Lattice constant a: calculated and measured

Pd20Te7 (R-3)
- calculated, r2SCAN: 11.94 Å
- calculated, PBEsol: 11.81 Å
- experiment: 11.45 Å (keithconnite, trigonal)
- experiment: 11.797 Å (rhombohedral, Pd20Sb7 type)

Ca5As3 (P63/mcm)
- calculated, r2SCAN: 8.507 Å
- experiment: 8.43 Å (Mn5Si3 type, X-ray diffraction)

ErPdSn (P-62m)
- calculated, PBEsol: 7.534 Å
- experiment: 7.43 Å (Fe2P type)

La2Sn2O7 (Fd-3m)
- calculated, r2SCAN: 10.73 Å
- calculated, PBEsol: 10.7 Å
- calculated, HSE06: 10.7 Å
- experiment: 10.703 Å (pyrochlore, neutron powder diffraction)

Sr3ScNiO6 (R-3c)
- calculated, PBE+U: 9.761 Å
- experiment: 9.659 Å (powder XRD)

α-quartz SiO2 (P3121)
- calculated, PBE: 5.023 Å
- calculated, r2SCAN: 4.923 Å
- calculated, PBEsol: 4.958 Å
- experiment: 4.913 Å (alpha quartz, 298 K, X-ray powder diffraction)
- experiment: 4.914 Å (α-quartz)
- experiment: 4.91 Å (α-quartz)
- experiment: 4.913 Å (α-quartz)

Nd10OSe14 (I41/acd)
- calculated, PBE0: 15.69 Å
- calculated, LDA: 15.38 Å
- calculated, r2SCAN: 15.73 Å
- experiment: 15.598 Å (293 K, diffraction)

YBaCuFeO5 (P4mm)
- calculated, PBEsol: 3.856 Å
- calculated, LDA: 3.818 Å
- calculated, PBE: 3.894 Å
- experiment: 3.871 Å (powder XRD)
- experiment: 3.867 Å
- experiment: 3.86 Å

helvite (Be3Mn4Si3O12S)
- calculated, r2SCAN: 8.259 Å
- calculated, PBE0: 8.281 Å
- calculated, HSE06: 8.283 Å
- experiment: 8.291 Å (helvite)

wurtzite MgTe (P63mc)
- calculated, PBE: 4.607 Å
- calculated, PBE0: 4.583 Å
- calculated, HSE06: 4.576 Å
- experiment: 4.53 Å (wurtzite)

PtSbSe (P213)
- calculated, r2SCAN: 6.391 Å
- calculated, PBEsol: 6.331 Å
- experiment: 6.33 Å

A-type Pr2O3
- calculated, PBE: 3.834 Å
- calculated, PBEsol: 3.864 Å
- calculated, LDA: 3.847 Å
- experiment: 3.851 Å (hexagonal La2O3 type)
- experiment: 3.858 Å (hexagonal)
- experiment: 3.85 Å (A-type (hexagonal La2O3 type))
- experiment: 3.859 Å (trigonal)